face-centered cubic Al by WC -> elastic constant C44 35.70 GPa; vs experiment: C44 = 29 GPa (fcc, single crystal)
NbWS4, ultrathin sheet, biaxially strained in plane by -1.5% by GFN1-xTB (tight binding) -> density of states within about 0.2 eV of the Fermi energy 0.733 states/eV per atom, energy relative to the unstrained structure 3.811 meV per atom, average in-plane stress (tensile positive) -1.625 N/m
γ′-Ni3Al in Pm-3m by GGA-PBEsol -> ΔE_f -0.45 eV atom⁻¹; vs experiment: formation enthalpy = -153.1 kJ/mol
SnC in R3m, +1.5% biaxial strain in the (0001) plane, other dimensions held by PET-MAD-S 1.6+D3(BJ) (machine-learned potential) -> energy relative to the unstrained structure 7.677 meV per atom, average in-plane stress (σ_xx + σ_yy)/2 (tensile > 0) 4.978 GPa
CaBe2Ge2 in P4/nmm by PET-OMAD-S (machine-learned potential) -> mean atomic volume 15.5 Å^3/atom; vs experiment: volume = 16.03 Å³/atom (diffraction)
Li6In5Ga in P3m1 by SevenNet-0 (machine-learned potential) -> ΔE_f -0.27 eV atom⁻¹
CuAu-ordered InGaSb2 in P-4m2 by B3LYP (remark: doubtful: the run may have ended in a false, metastable or unconverged electronic or spin state) -> calculated min. direct gap 0.433 eV; vs experiment: Ga0.5In0.5Sb (alloy, F-43m): band gap = 0.43 eV
HfW2ZrN2 in P4mm by SevenNet-0 (machine-learned potential) (remark: doubtful: it relaxed to a cell whose proportions differ from the given one's by over 8%) -> bulk elastic modulus 123 GPa
Mn4SiGe3 in R3, -1.5% biaxial strain in the (11-20) plane by GGA-PBE -> c-axis length 7.969 angstrom, ρ 7.554 g/cc, nearest-neighbor distance averaged over all atoms 2.379 angstrom, min. Ge–1NN distance 2.383 angstrom, longest Ge bond length in the first coordination shell 2.961 angstrom, strain along the (11-20) plane normal 1.109 %
Mo in Im-3m by GGA-PBE -> ρ 10.10 g/cc, nearest-neighbor distance averaged over all atoms 2.737 angstrom, lattice parameter a 3.160 angstrom, avg. NN distance at the Mo site (8 neighbors) 2.737 angstrom; vs experiment: density = 10.1 g/cm³ (293 K), a = 3.14 Å (bcc, 293 K)
TaMoRu3Co3 in Pm by r2SCAN meta-GGA -> density of states within about 0.2 eV of the Fermi energy 0.773 states/eV per atom
Al2Cu in I4/mmm, P = 6 GPa by GGA-PBEsol -> lattice parameter a 2.717 angstrom, c-axis length 11.03 angstrom, ρ 4.795 g/cc, nearest-neighbor distance averaged over all atoms 2.571 angstrom, min. Al–1NN distance 2.571 angstrom, longest Al bond length in the first coordination shell 2.844 angstrom; vs experiment: Al2Cu (θ', I4/mmm) at ambient pressure: a = 4.04, c = 5.8 Å; Al2Cu (θ, tetragonal, I4/mcm) at ambient pressure: density = 4.34 g/cm³